PBEsol+DMFT at 600 K with a fixed double counting, paramagnetic gives Nb2V3Sb4 [C2/m] (double counting: fixed, bands: pbesol, kelvin: 600) a paramagnet's gap by DMFT of 0.0 eV, a mass enhancement by DMFT of 1.39, an electronic heat capacity coefficient γ by DMFT, per formula unit of 17.6 mJ/(mol K²), a paramagnet's largest lasting local moment along one axis by DMFT of 0.47 μB and a largest instantaneous local moment along one axis by DMFT of 2.04 μB. r2SCAN+DMFT at 600 K with a fixed double counting, paramagnetic gives Li7Ni2N3 [P-3m1] (double counting: fixed, bands: r2scan, kelvin: 600) a paramagnet's gap by DMFT of 0.0 eV, a paramagnet's largest lasting local moment along one axis by DMFT of 0.53 μB and a largest instantaneous local moment along one axis by DMFT of 1.08 μB. r2SCAN predicts that rhombohedral zirconium carbide Zr₈C₅ [R-3m, #166] has a density of 6.27 g/cm³, a cohesive energy of 7.26 eV/atom and a states at Fermi level of 0.299 per eV per atom. r2SCAN+U+rVV10 predicts that monoclinic zinc iron tantalum oxide Zn₂FeTa₂O₈ [C2/c, #15] has a density of 7.68 g/cm³ and an energy above competing phases of 9 meV/atom. HSE06 gives Rb2CrS2 [Immm] a calculated least direct gap of 2.76 eV. r2SCAN+rVV10 gives trigonal CSb₇ [P321, #150] a density of 6.33 g/cm³, an energy above competing phases of 10 meV/atom, a cohesive energy of 3.40 eV/atom and a states at Fermi level of 0.06 per eV per atom. PBE0 predicts that monoclinic Li₆Mn₂N₂OS [Pc, #7] has a calculated least direct gap of 2.75 eV and a density of 2.71 g/cm³. HSE06 gives rhombohedral beryllium nickel oxide BeNi₃O₄ [R3m, #160] a calculated band gap of 3.24 eV. r2SCAN gives K5SiN3 [C2/m] (no spin) a volume of 26.0 Å³ per atom. r2SCAN predicts that monoclinic platinum germanide Pt₂Ge₃ [P2₁/c, #14] (treated as non-magnetic) has a density of 11.49 g/cm³, a cohesive energy of 5.01 eV/atom and a states at Fermi level of 0.222 per eV per atom. r2SCAN+rVV10 predicts that monoclinic lead tantalum sulfide PbTa₂S₇ [C2/m, #12] has a formation energy of -0.80 eV per atom. HSE06+D3 predicts that orthorhombic C₂F₃N [Pnma, #62] has a calculated least direct gap of 9.19 eV, a density of 1.61 g/cm³ and an energy above competing phases of 366 meV/atom. HSE06 predicts that cubic thallium manganese fluoride Tl₂MnF₆ [F-43m, #216] has a calculated least direct gap of 2.63 eV, a density of 6.09 g/cm³ and an energy above competing phases of 83 meV/atom. HSE06 predicts that orthorhombic potassium silver vanadium sulfide K₂AgVS₄ [Fddd, #70] has a volume of 27.1 Å³ per atom. When it is measured, the volume is 26.18 Å³/atom (diffraction). r2SCAN+rVV10 gives monoclinic silver bismuth gallium oxide AgBi₂GaO₅ [P2₁/c, #14] a formation energy of -1.31 eV per atom. r2SCAN predicts that Sr3YCu8O16 [P-4] has a density of 5.69 g/cm³, an energy above competing phases of 8 meV/atom, a cohesive energy of 4.65 eV/atom and a states at Fermi level of 0.13 per eV per atom. HSE06 gives tetragonal BaClHgI [P4/nmm, #129] a calculated band gap of 0.82 eV. r2SCAN predicts that orthorhombic scandium niobium oxide Sc₂NbO₅ [Cmcm, #63] (remark: the magnetic order is undecided) has a largest atomic moment of 0.43 μB, a magnetisation of 0.00 T and a lead of parallel spins over the best other order of -1 meV per magnetic atom. r2SCAN+U predicts that Cs4Li2Cu5AlF24 [P2/m] (remark: the magnetic order is undecided) has a magnetic moment of 0.00 μB per atom. r2SCAN predicts that rhombohedral V-W-Cu compound V₃W₅Cu₂ [R-3m, #166] has a magnetic moment of 0.00 μB per atom. a photovoltaic cell's simulation (drift-diffusion, with HSE06's gap and AMSET on r2SCAN's bands) gives tetragonal bismuth magnesium telluride Bi₂Mg₈Te₅ [I-4m2, #119] a cell efficiency under the laser at 520 nm of 21.9 %, a fill factor under the laser at 520 nm of 79 %, a short-circuit current per watt under the laser at 520 nm of 392 mA/W and an open-circuit voltage under the laser at 520 nm of 0.71 V. r2SCAN+U gives orthorhombic MoO₄P [Cmcm, #63] a bulk modulus of 117 GPa. PBEsol gives W2AlB2 [Cmmm] a volume of 11.0 Å³ per atom. r2SCAN+U gives Y3TiO6 [R-3] (remark: the magnetic order is undecided) a largest atomic moment of 0.72 μB, a magnetisation of 0.08 T and a lead of parallel spins over the best other order of 0.0 meV per magnetic atom. r2SCAN gives tetragonal As₂BaSi₂ [P4₂mc, #105] a calculated least direct gap of 0.69 eV. r2SCAN gives orthorhombic vanadium carbide V₈C₇ [Fmmm, #69] (treated as non-magnetic) a formation energy of -0.61 eV per atom. PET-MAD, harmonic, on a structure that the potential relaxed and DFT didn't predicts that orthorhombic yttrium molybdenum nitride YMo₂N₅ [Pmmn, #59] has a lowest optical phonon at Γ (negative if imaginary) by a learned potential of 73 cm⁻¹, a highest phonon at Γ without the LO shift by a learned potential of 975 cm⁻¹, a lowest phonon among the waves that double the cell (negative if imaginary) by a learned potential of 41 cm⁻¹, a most imaginary phonon (negative, or 0 if there is none) by a learned potential of 0 cm⁻¹, a top of the phonon spectrum by a learned potential of 1015 cm⁻¹ and a mean phonon frequency by a learned potential of 399 cm⁻¹. r2SCAN+rVV10 gives rhombohedral niobium sulfide Nb₇S₉ [R3, #146] a calculated band gap of 0.00 eV. HSE06 gives Li2CuSiO4 [C2/c] a calculated least direct gap of 4.08 eV. r2SCAN gives hexagonal tungsten rhenium nitride WRe₃N [P6₃mc, #186] a density of 19.41 g/cm³, an energy above competing phases of 77 meV/atom, a cohesive energy of 7.19 eV/atom and a states at Fermi level of 0.57 per eV per atom. PBEsol gives arsenopyrite-type AsFeTe a density of 8.23 g/cm³ and an energy above competing phases of -39 meV/atom. Experiment gives AsFeTe (P21/c) a density of 7.98 g/cm³ (arsenopyrite type, 298 K, X-ray density). r2SCAN gives monoclinic yttrium zinc ruthenium oxide Y₂ZnRuO₆ [P2₁/c, #14] a density of 5.81 g/cm³, an energy above competing phases of 62 meV/atom and a cohesive energy of 5.90 eV/atom.